{"compound": "MgO", "space_group": "#225", "system": "-1.2% biaxial strain in the (001) plane", "method": "GW (G₀W₀@PBE)", "calculated band gap [eV]": 7.3, "lab value": "unstrained MgO (Fm-3m): band gap = 7.8 eV"}
{"compound": "ZrAu2", "space_group": "I4/mmm", "method": "GGA-PBE", "density of states within about 0.2 eV of the Fermi level [states/eV per atom]": 0.587, "mean Fermi velocity [10⁵ m/s]": 2.422}
{"compound": "CoTe", "space_group": "P63/mmc", "method": "GGA-PBEsol", "lowest optical phonon at the zone centre (negative if imaginary) [cm⁻¹]": 104.4, "resistivity from phonons at 300 K (in the basal plane) [μΩ cm]": 17.34, "resistivity from phonons at 300 K (along c) [μΩ cm]": 20.45, "electron-phonon coupling constant λ": 0.369, "electrons' mean free path at 300 K [nm]": 5.971}
{"compound": "CrB-type NiB", "system": "+3% biaxial strain in the (001) plane", "method": "r²SCAN", "calculated band gap [eV]": 0.0, "lab value": "unstrained NiB (Cmcm): band gap = 0 eV (metallic, no gap)"}
{"compound": "alpha-Sn", "space_group": "Fd-3m", "system": "+0.5% biaxial strain in the (001) plane", "method": "PBEsol+D3(BJ)", "calculated band gap [eV]": 0.0, "lab value": "unstrained Sn (Fd-3m): band gap = 0 eV (at an unstated temperature)"}
{"compound": "BeZnS2", "space_group": "#156", "system": "+2% uniaxial strain along [0001], other dimensions held", "method": "GGA-PBEsol", "hole mass (harmonic mean over directions) [m_e]": 0.534, "energy relative to the unstrained cell [meV/atom]": 3.546, "uniaxial stress, positive in tension [GPa]": 3.694}
{"compound": "HfZrCN", "space_group": "P4/mmm", "method": "r²SCAN", "density of states within about 0.2 eV of the Fermi level [states/eV per atom]": 0.223, "mean Fermi velocity [10⁵ m/s]": 9.014, "shear modulus (Hill average) [GPa]": 194.8, "Young's modulus (Hill average) [GPa]": 466.5, "elastic constant C11 [GPa]": 509.0, "elastic constant C12 [GPa]": 145.6}
{"compound": "zinc-blende InP", "space_group": "F-43m", "system": "-2.25% uniaxial strain along [001], other dimensions held", "method": "GGA-PBEsol", "mean electron mass [m_e]": 0.05, "lab value": "unstrained InP (zincblende, F-43m): electron mass = 0.077 m_e (300 K)"}
{"compound": "calcite-type NaNO3", "system": "at 5 GPa", "method": "SCAN", "volume [Å³/atom]": 11, "lab value": "NaNO3 (R-3c) at ambient pressure: volume = 12.69 Å³/atom (diffraction)"}
{"compound": "K4Mg4SbP3", "space_group": "I4mm", "method": "GGA-PBEsol", "mean electron mass [m_e]": 0.19}
{"compound": "rhombohedral Al4C3", "system": "+0.8% uniaxial strain along [0001]", "method": "GGA-PBEsol", "lattice constant a [Å]": 3.334, "lattice constant c [Å]": 25.18, "density [g/cm³]": 2.958, "mean distance to the nearest neighbour [Å]": 1.971, "shortest distance from Al to its first shell of neighbours [Å]": 1.930, "longest distance from Al to its first shell of neighbours [Å]": 2.188, "lab value": "unstrained Al4C3 (R-3m): a = 3.338, c = 24.989 Å (X-ray diffraction); unstrained Al4C3 (hexagonal, R-3m): density = 2.95 g/cm³ (298 K)"}
{"compound": "Pd2CuAu", "space_group": "P3m1", "system": "on the lattice of Pd2CuIn", "method": "GGA-PBEsol", "mean Fermi velocity [10⁵ m/s]": 3.505, "Drude plasma energy (mean over directions) [eV]": 4.766, "Drude plasma energy (in the basal plane) [eV]": 4.989, "Drude plasma energy (along c) [eV]": 4.284, "resistivity times mean free path, ρλ (mean over directions) [10⁻¹⁶ Ω m²]": 10.53, "resistivity times mean free path, ρλ (in the basal plane) [10⁻¹⁶ Ω m²]": 8.947}
{"compound": "tetragonal TiH2", "method": "GGA-PBE", "remark": "doubtful", "mean Fermi velocity [10⁵ m/s]": 2.100}
{"compound": "rhombohedral KNbO3", "space_group": "R3m", "method": "GW (G₀W₀@LDA)", "calculated smallest direct gap [eV]": 4.505}
{"compound": "InAl2P2As", "space_group": "#156", "method": "GGA-PBE", "calculated smallest direct gap [eV]": 1.464}
{"compound": "CdHgS2", "space_group": "#115", "method": "MS2", "volume [Å³/atom]": 26}
{"compound": "Y3AgIr2", "space_group": "#164", "method": "DFT-LDA", "density of states within about 0.4 eV of the Fermi level [states/eV per atom]": 0.455, "shear modulus (Hill average) [GPa]": 45.41, "Young's modulus (Hill average) [GPa]": 121.9, "highest zone-centre vibration of the computed cell [cm⁻¹]": 196.3, "energy of mixing from YIr and YAg in the Pm-3m structure [meV/atom]": -46.63, "Poisson's ratio (Hill average)": 0.342}
{"compound": "IrCuAl", "space_group": "#156", "method": "SevenNet-0 (machine-learned potential)", "lowest optical phonon at the zone centre (negative if imaginary) [cm⁻¹]": 73.78}
{"compound": "MgAl2O4 spinel", "space_group": "#227", "method": "GGA-PBE", "hole mass (harmonic mean over directions) [m_e]": 2.734}
{"compound": "Y2C", "space_group": "R-3m", "system": "-1.5% uniaxial strain along [0001]", "method": "GGA-PBEsol", "resistivity times mean free path, ρλ (in the basal plane) [10⁻¹⁶ Ω m²]": 14.25, "resistivity times mean free path, ρλ (along c) [10⁻¹⁶ Ω m²]": 31.01, "energy relative to the unstrained cell [meV/atom]": 1.599, "uniaxial stress, positive in tension [GPa]": -1.529}
{"compound": "zinc-blende ZnS", "method": "GGA-PBEsol", "energy of formation [eV/atom]": -0.8, "lab value": "formation enthalpy = -205.98 kJ/mol (sphalerite, 298.15 K)"}
{"compound": "luzonite Cu3AsS4", "method": "r²SCAN", "remark": "without LO-TO splitting", "top optical phonon [cm-1]": 331}
{"compound": "GaBP2", "space_group": "P-4m2", "system": "+1% biaxial strain in the (001) plane", "method": "PBEsol on HSE06 bands+SOC", "remark": "doubtful", "electron mobility at 300 K (mean over directions) [cm²/(V s)]": 1114, "electron mobility at 300 K (in the strained plane, on average) [cm²/(V s)]": 836.4, "electron mobility at 300 K (normal to the strained plane) [cm²/(V s)]": 1668, "hole mobility at 300 K (normal to the strained plane) [cm²/(V s)]": 705.6}
{"compound": "wurtzite ZnTe", "space_group": "#186", "system": "+2.4% uniaxial strain along [0001]", "method": "DFT-LDA", "energy relative to the unstrained cell [meV/atom]": 4.567, "uniaxial stress, positive in tension [GPa]": 2.230}